Computed values

Q: What does DFT (PBE) give for Li2ClBr (R-3m) (+2.25% shear strain between [1-100] and [0001])?
A: The mean nearest-neighbour distance is 2.613 Å, the smallest first-neighbour distance of chlorine is 2.587 Å and the maximum distance from Cl to its first-shell neighbors is 2.638 Å.

Q: What does DFT (PBE) give for TiSe (Pnma)?
A: The DOS within ~0.2 eV of E<sub>F</sub> is 0.542 states/eV per atom.

Task: estimate the DFT (PBEsol) result for rhombohedral IrCo (R-3m, No. 166) (+2.4% axial strain along [0001] at fixed cross-section).
Answer: magnetic moment 0.0 Bohr magnetons per atom

Q: What does GW (G0W0 from PBE) give for rhombohedral cesium hexafluoroniobate(V) (R-3, No. 148) (uniaxial strain ε = -1.5% along [0001])?
A: The computed direct gap E<sub>g</sub>,dir is 9.684 eV.

Q: What does GFN1-xTB (tight binding) give for tetragonal ordered Ga<sub>0.8</sub>Al<sub>0.2</sub>P<sub>0.4</sub>As<sub>0.6</sub> (I-4m2, No. 119)?
A: The mean atomic volume is 23 Å³/atom.

Task: estimate the r2SCAN+D3(BJ) result for cubic molybdenum(IV) oxide (Fd-3m, No. 227).
Answer: a 8.161 Å, ρ 6.255 g/cm3, mean nearest-neighbour distance 2.040 Å and minimum nearest-neighbour distance for Mo 2.040 Å
As measured, MoO2 (P21/c) has a density of 6470 kg/m³, or 6.47 g/cm³ (298 K).

Task: estimate the MACE-MPA-0+D3(BJ) (machine-learned potential) result for orthorhombic BaPbHfZrO<sub>6</sub> (Pmmm, No. 47) (uniaxial strain ε = +1% along [010]).
Answer: strain energy per atom 0.963 meV atom⁻¹ and longitudinal stress in uniaxial tension (+) or compression (−) 2.095 GPa

Q: What does DFT (PBE) give for MgZn3O4 (Pm)?
A: The computed direct gap E<sub>g</sub>,dir is 1.262 eV.
When MgZn3O4 (alloy, P63mc) is measured, the band gap is 3.83 eV (film, optical absorption).

Task: estimate the DFT (PBEsol) result for rhombohedral InGaO<sub>3</sub> (R3c, No. 161).
Answer: hole effective mass (harmonic mean over directions) 1.512 m0

Task: estimate the DFT (PBE) result for CuAlO2 (P3m1).
Answer: computed energy band gap 0.0 eV

Task: estimate the DFT (r2SCAN) result for a 2D form of BiGe<sub>2</sub>SbS<sub>5</sub> (in-plane ε<sub>xx</sub> = ε<sub>yy</sub> = +0.75%) (remark: doubtful).
Answer: CBM depth below vacuum 5.0 eV

Q: What does MACE-MPA-0 (machine-learned potential) give for Ni4Mn3Al (Im-3m)?
A: The G<sub>VRH</sub> is 56.61 GPa, the VRH-averaged elastic modulus E is 151.8 GPa, the C<sub>11</sub> is 181.7 GPa, the C<sub>12</sub> is 147.5 GPa and the C<sub>44</sub> is 118.7 GPa.

Task: estimate the PET-OMat-S (machine-learned potential) result for trigonal RhRu<sub>2</sub>Ag (P3m1, No. 156) (remark: without LO-TO splitting).
Answer: highest phonon wavenumber at q = 0 (without LO–TO splitting) 274 1/cm

Q: What does r2SCAN+rVV10 give for trigonal ordered MoSSe<sub>0.25</sub>Te<sub>0.75</sub> (P3m1, No. 156) (sheared by +4.5% between the [11-20] and [1-100] axes)?
A: The computed energy band gap is 0.0 eV.

Q: What does LDA (VWN) give for ScAlN2 (R-3m)?
A: The computed direct gap E<sub>g</sub>,dir is 2.469 eV.

Q: What does PBE+U give for tetragonal Fe<sub>9</sub>Co<sub>3</sub>O<sub>16</sub> (P-4m2, No. 115)?
A: The magnetic moment is 1.0 Bohr magnetons per atom.

Task: estimate the PBE+U result for orthorhombic GdMoC<sub>2</sub> (Pnma, No. 62).
Answer: formation enthalpy -0.2 eV/atom

Q: What does MACE-MPA-0 (machine-learned potential) give for tetragonal BaSr<sub>2</sub>Ru<sub>3</sub>O<sub>9</sub> (P4/mmm, No. 123) (uniaxial strain ε = -1% along [100])?
A: The mean atomic volume is 13 Å³/atom.

Task: estimate the PBE+D3(BJ) result for hexagonal MoReTe<sub>4</sub> (P-6m2, No. 187).
Answer: mean atomic volume 24 Å³/atom

Q: What does WC give for monoclinic HfCoNi<sub>2</sub>Si<sub>4</sub> (Pm, No. 6) (at a pressure of 20 GPa)?
A: The DOS within ~0.2 eV of E<sub>F</sub> is 0.404 states/eV per atom.

Q: What does DFT (PBE) give for cubic Sr<sub>2</sub>HfPbO<sub>6</sub> (Fm-3m, No. 225)?
A: The formation enthalpy is -2.4 eV/atom.

Q: What does DFT (PBEsol) give for cubic potassium fluoride (Fm-3m, No. 225) (uniaxial strain ε = +2% along [001])?
A: The m<sub>e</sub>* is 0.54 m0.

Q: What does DFT (PBE) give for CrB-type tungsten monoboride (remark: doubtful: it includes the strain energy of another functional's geometry)?
A: The formation enthalpy is -0.4 eV/atom.
When WB (tetragonal, I41/amd) is measured, the formation enthalpy is -66.1 kJ/mol (298 K).

Task: estimate the vdW-DF-cx result for cubic Li<sub>2</sub>Sr (Fd-3m, No. 227).
Answer: mean atomic volume 32 Å³/atom

Task: estimate the DFT (PBEsol) result for IrPt2Ni5Si8 (Pm) (-2.4% biaxial strain in the (001) plane).
Answer: computed energy band gap 0.0 eV

Q: What does rigid-ion Morse (force field) give for tetragonal ordered Ca<sub>0.5</sub>Sr<sub>0.5</sub>ZrO<sub>3</sub> (P4/mmm, No. 123) (at a pressure of 15 GPa)?
A: The mean atomic volume is 13 Å³/atom.

Task: estimate the HSE06@PBE result for orthorhombic ZnSiN2 (Pna21) (+0.75% uniaxial strain along [100]).
Answer: computed energy band gap 4.9 eV

Task: estimate the DFT (PBEsol) result for orthorhombic TiPtSi<sub>2</sub> (Pmn2<sub>1</sub>, No. 31).
Answer: DOS within ~0.2 eV of E<sub>F</sub> 0.352 states/eV per atom

Task: estimate the PW91 result for 211 MAX phase Zr<sub>2</sub>CAl.
Answer: DOS within ~0.2 eV of E<sub>F</sub> 0.336 states/eV per atom

Q: What does DFT (PBEsol) give for cubic elemental silicon (Ia-3, No. 206)?
A: The mean atomic volume is 18 Å³/atom.
As measured, it has a volume of 18.26 Å³/atom (diffraction).

Task: estimate the DFT (PBE) result for orthorhombic AlB<sub>2</sub>N<sub>3</sub> (Fmm2, No. 42) (at a pressure of 1.5 GPa) (remark: doubtful).
Answer: hole effective mass (harmonic mean over directions) 1.382 m0

Q: What does PET-OMat-S (machine-learned potential) give for ferroelectric lithium metatantalate (R3c, No. 161) (+2.4% (0001) biaxial strain)?
A: The strain energy per atom is 7.870 meV atom⁻¹ and the mean in-plane stress (negative in compression) is 4.634 GPa.